PBEsol run on WCo7 (Fm-3m) finished: V/N = 10.9 A^3/atom
PBEsol+SOC run on TaRhCoPt (Pmmm), -0.5% uniaxial strain along [001] finished: DOS within ~0.2 eV of E_F = 0.539 states/eV per atom, max. atomic spin moment m_s = 0.658 μ_B, largest magnitude of the atomic orbital moment μ_L = 0.018 μ_B
r2SCAN+rVV10 run on C6H4BrNO3 (P21/c) finished: V/N = 11.6 A^3/atom [lab value: volume = 12.58 Å³/atom (293 K, diffraction)]
r2SCAN run on Be2HgZnTeSe3 (Cm), +1.6% biaxial strain in the (001) plane finished: m_h* (harmonic average over directions) = 0.361 mₑ, strain energy = 3.808 meV atom⁻¹, ⟨σ_∥⟩ (tension positive) = 1.691 GPa
SevenNet-l3i5+D3(BJ) (machine-learned potential) run on ordered Cd2Sn0.5Si0.5O4 (P2/m) finished: lowest zone-center optical phonon frequency (negative if imaginary) = -139.2 cm⁻¹
HSE06+D3(BJ) run on C24H16F4I2N2 (P-1), +1.2% uniaxial strain along [010] finished: calculated direct band gap = 4.251 eV, m_h* (harmonic average over directions) = 3.098 mₑ
RPA@PBEsol run on TiMnFe2 (P4/mmm) (remark: doubtful: it includes the strain energy of another functional's geometry) finished: formation energy = -0.06 eV/atom
r2SCAN run on InGa2NAsP (Pm) finished: V/N = 19.4 A^3/atom
PET-MAD-S 1.6 (machine-learned potential) run on CsCuF6 (R-3) (remark: without LO-TO splitting) finished: ω_max(Γ) = 674 cm⁻¹
PET-OMat-S (machine-learned potential) run on Pb2RuTaO6 (P4/mmm), -1% biaxial strain in the (110) plane finished: strain energy = 2.240 meV atom⁻¹, ⟨σ_∥⟩ (tension positive) = -2.710 GPa
MS-B86bl run on AgBi2F8 (C2/m) finished: DOS within ~0.4 eV of E_F = 0.259 states/eV per atom
DD-PBE0 run on Al2TiO5 (Pnnm), at 5 GPa finished: calculated band gap = 6.70 eV
r2SCAN+rVV10 run on Mg2Cd4Se5S (P1) finished: calculated band gap = 1.66 eV
r2SCAN+D3(BJ) run on ordered GeS1.25Te0.75 (P3m1) finished: formation energy = -0.12 eV/atom
v2-sregTM run on Cu5Zn2Ga (I4/mmm), +2.4% uniaxial strain along [110] finished: DOS within ~0.2 eV of E_F = 0.275 states/eV per atom
PBE+U run on PtFeGe2O6 (Cmmm) finished: a = 7.244 Å, b = 10.01 Å, c-axis length = 2.987 Å